How well do first-principles methods describe Eu3Cu8Sn4 (P63mc)?

Volume. Calculations give 18.88 Å³/atom with r²SCAN. Measurements give 19.27 Å³/atom (293 K, diffraction).